DFT results

Within r2SCAN+U+rVV10, harmonic, α-molybdic anhydride [No. 62] is found to have a lowest optical phonon frequency at Γ from r2SCAN+U (negative if imaginary) of 51 cm^-1, a r2SCAN+U wavenumber of the highest optical mode at Γ excluding the non-analytical term of 1060 cm^-1, a min ω<sub>ph</sub>(q) over cell-doubling q (r2SCAN+U, < 0 if imaginary) of 34 cm^-1, a largest imaginary phonon frequency (r2SCAN+U, reported as negative, 0 if none) of 0 cm^-1, an upper limit of the r²SCAN+U phonon spectrum of 1062 cm^-1 and a ⟨ω<sub>ph</sub>⟩ (r2SCAN+U) of 414 cm^-1. Experimentally, MoO3 (Pnma) has a highest zone-centre phonon of 994 cm⁻¹ (orthorhombic alpha, powder, micro-Raman).
Within r2SCAN+rVV10, trigonal Cs1 Hf2 P3 [No. 164] is found to have a V/N of 23.2 Å3/atom.
Within r2SCAN+U, a neutral O vacancy in Hg2Ti3Ta2O13 [C2/c] is found to have a total magnetic moment change ΔM upon vacancy formation of 0.00 μB.
Within TASK, NdB3C3 [Pm-3n] (remark: 4f levels left out) is found to have a calculated E<sub>gap</sub> of 0.41 eV.
tetragonal Cd1 Si1 Te3 [No. 122] was studied in G0W0@r2SCAN (with r2SCAN's spin-orbit coupling added), where its calculated spin-orbit-corrected G0W0 minimum direct gap equals 2.15 eV and its calculated ΔE<sub>g</sub> (direct minus fundamental, SOC-corrected G0W0) equals 0.01 eV.
Within r2SCAN+rVV10, the (20-21) facet of hexagonal As8 Ge1 Ti9 [No. 187] is found to have a γ<sub>surf</sub> of 1.77 J/m^2.
Within derived from a search for surface states (r2SCAN), tetragonal Ag2 Be1 Ge1 Se4 [No. 82] (remark: may differ on a face or cut of like energy; a learned potential puts a cut that couldn't be used 0.08 J/m² lower) is found to have a surface-to-bulk band gap ratio (semilocal DFT) of 61 %.
monoclinic Au2 Co2 Ni1 Pt4 [No. 12] was studied in DFT (r2SCAN), where its V/N equals 14.7 Å3/atom.